Calculated properties

compound  space group  case  theory  remark  result  experiment
Sc₄Ir₇Ge₆  Im-3m, No. 229  silicon on the germanium site, 1 in 12  MS-B86bl  -  electronic density of states near the Fermi level (within about 0.4 eV) 0.388 states/eV per atom  -
TaAu2Cu  P4/mmm  -  BLYP  -  electronic density of states near the Fermi level (within about 0.2 eV) 0.540 states/eV per atom; Fermi-surface average of vF 6.279 10⁵ m/s  -
Ti2C  Fd-3m  Ba substituting for Ti, 3.12% Ba  DFT-HSE06  -  electronic density of states near the Fermi level (within about 0.4 eV) 0.331 states/eV per atom  -
B3N2As  P3m1  -  DFT-PBEsol  -  electronic density of states near the Fermi level (within about 0.4 eV) 0.106 states/eV per atom  -
CaCrF6  R-3  -  DFT-r2SCAN  -  a 5.279 angstrom; lattice parameter c 14.23 angstrom  a = 5.336, c = 14.153 Å (diffraction)
CaNi5Al7  Imm2  neutral Al-on-Ni antisite (next to 6 Al and 4 Ni), 26-atom cell  DFT-r2SCAN  -  electronic density of states near the Fermi level (within about 0.4 eV) 0.378 states/eV per atom  -
WP₂  C2/m, No. 12  aluminum on the tungsten site, 1 in 12  DFT-PBEsol  -  electronic density of states near the Fermi level (within about 0.4 eV) 0.305 states/eV per atom  -
BaOsTeO₆  P312, No. 149  -  DFT-HSE06  -  calculated E_LUMO − E_HOMO 1.461 eV; largest local spin magnetic moment μ_spin 1.581 μB  -
PdTe₄  P-1, No. 2  neutral interstitial hydrogen, 30-atom cell  rVV10  -  maximum host-atom displacement Δr_max 0.272 angstrom  -
RhGaSe₃  -  zinc on the gallium site in a sheet, 1 in 4  DFT (LDA)  doubtful  total spin moment per cell 0.438 μB; largest local spin magnetic moment μ_spin 0.058 μB  -
La2AuGa7  P-4m2  neutral He interstitial, 30-atom cell, from the pure elements  DFT-PBEsol  -  formation energy 1.89 eV  -
TaRu₅Si₄ (101)  P4/mmm, No. 123  11.4 Å film  DFT-HSE06  -  electronic density of states near the Fermi level (within about 0.2 eV) 0.255 states/eV per atom  -
Nb₂Sn₂S₇Se  P3m1, No. 156  neutral sulfur-on-tin antisite (site 2 of 2), 36-atom cell, from the pure elements  PET-OMat-S (machine-learned potential)  doubtful: it includes the strain energy of another functional's geometry  formation energy 2.48 eV  -
D019 Ti3Sn  P63/mmc  -  rev-vdW-DF2  -  electronic density of states near the Fermi level (within about 0.4 eV) 1.266 states/eV per atom  -
Al2Si2O7  P21/c  -  rigid-ion Morse (force field)  -  volume 10.2 Å3/atom  -
Hf₄Rh₃Zn (100)  I4/mmm, No. 139  4.6 Å film  DFT-r2SCAN  -  electronic density of states near the Fermi level (within about 0.2 eV) 0.835 states/eV per atom  -
RaF₂  Fm-3m, No. 225  -  HSEsol  -  calculated energy band gap 7.79 eV  -
RhPt₄Cu₇  P-3m1, No. 164  gold on the copper site (site 4 of 4), 14.3% Au  DFT-PBEsol  -  electronic density of states near the Fermi level (within about 0.4 eV) 0.597 states/eV per atom  -
NiCuAg5Zn  Pmmm  -  MACE-MPA-0 (machine-learned potential)  -  modulus of rigidity (Hill average) 29.45 GPa; Hill Young's modulus EH 80.01 GPa; maximum zone-centre phonon frequency ω_max of the modelled cell 173.1 cm^-1; excess enthalpy over a mechanical mixture of P4/mmm NiCu₆Zn and P4/mmm NiAg₆Zn 34.95 meV atom⁻¹; isotropic Poisson ratio (VRH) 0.358; polycrystalline longitudinal sound velocity 3.754 km/s  -
La₃HfBi₅  P6₃/mcm, No. 193  lead on the bismuth site (7-fold site), 5% Pb  DFT-r2SCAN  -  relative change in mean atomic volume -0.209 %  -
Y2NiSi2  C2/m  (010) surface, 8.3 Å film  DFT (LDA)  -  electronic density of states near the Fermi level (within about 0.2 eV) 0.869 states/eV per atom  -
LaCo₂Ga₅  Immm, No. 71  -  DFT-r2SCAN  -  electronic density of states near the Fermi level (within about 0.2 eV) 0.507 states/eV per atom  -
ordered ZnCl₁.₅Br₀.₅  Pmm2, No. 25  selenium on the chlorine site (site 3 of 3), 1 in 12  r2SCANh  doubtful  calculated maximum gap around the Fermi energy 2.197 eV  -
ZrNiSi (11-20)  P6₃mc, No. 186  8.0 Å film  DFT-HSE06  -  electronic density of states near the Fermi level (within about 0.2 eV) 0.330 states/eV per atom  -
Mg₂RhAu  Fm-3m, No. 225  neutral rhodium-on-magnesium antisite, 32-atom cell  DFT-r2SCAN  -  electronic density of states near the Fermi level (within about 0.4 eV) 0.484 states/eV per atom  -
ordered Hf₁.₅Zr₀.₅N  P-3m1, No. 164  tungsten on the zirconium site, 1 in 6  DFT-HSE06  -  energy of substitution 1.76 eV  -
Co2ZrSi2  I4/mmm  Bi substituting for Zr, 1 in 5  DFT-PBEsol  -  electronic density of states near the Fermi level (within about 0.4 eV) 0.599 states/eV per atom  -
L10 TaIr  -  neutral interstitial hydrogen, 32-atom cell  DFT-r2SCAN  -  maximum host-atom displacement Δr_max 0.047 angstrom  -
La2Au4InGa3  P-4m2  neutral La interstitial, 30-atom cell  HISS  -  electronic density of states near the Fermi level (within about 0.4 eV) 0.350 states/eV per atom  -
Mn3Cr7FeSi5  R3m  -  DFT-PBEsol  doubtful  electronic density of states near the Fermi level (within about 0.4 eV) 1.034 states/eV per atom; spin polarisation of the electronic states near the Fermi level -34.13 %; maximum zone-centre phonon frequency ω_max of the modelled cell 403.1 cm^-1; largest local spin magnetic moment μ_spin 1.947 μB  -
SrCa₂LaIr  P4/mmm, No. 123  scandium on the strontium site, 16.7% Sc  OFR2  -  electronic density of states near the Fermi level (within about 0.4 eV) 0.801 states/eV per atom  -
Hf₂Mn₃Ge₄  Fmmm, No. 69  -  MACE-MPA-0 (machine-learned potential)  -  volume 15.4 Å3/atom  -